formula	space group	case	observed	method	mean atomic volume [Å³ per atom]
FeSc3C4	Immm	nonmagnetic calculation	FeSc3C4 (Immm): volume = 11.16 Å³/atom (293 K, diffraction)	r2SCAN meta-GGA	11
AuGeSe3	P21/m	-	-	r2SCAN+rVV10	25
Ga2Ru3Cr	P-3m1	-	-	r2SCAN meta-GGA	13
hexagonal ReB2	-	-	volume = 9.08 Å³/atom (diffraction)	r2SCAN meta-GGA	9
AuCo2Ti6C6	Cmme	-	-	r2SCAN meta-GGA	11
HgGeMoBr6	P-1	-	-	r2SCAN+rVV10	33
BPTeSe3	P1	-	-	r2SCAN+rVV10	24
Y2Ba2S5	P21/m	-	-	HSE06 hybrid DFT	28
Ti4RuGe	P3m1	-	-	r2SCAN meta-GGA	15
Ga3Th4La3	P4bm	-	-	r2SCAN meta-GGA	29
Zn4As2Se	P-4	-	-	r2SCAN+rVV10	21
CuSc2O6Te	Pca21	-	-	r2SCAN+rVV10	12
GaS2	P21/c	-	-	r2SCAN+rVV10	23
Al4Pt7Y	I4/mmm	-	-	r2SCAN meta-GGA	15
TiCoLa2S5	Pnnm	-	-	r2SCAN+rVV10	20
Zn2FeEr	P-1	-	-	r2SCAN meta-GGA	17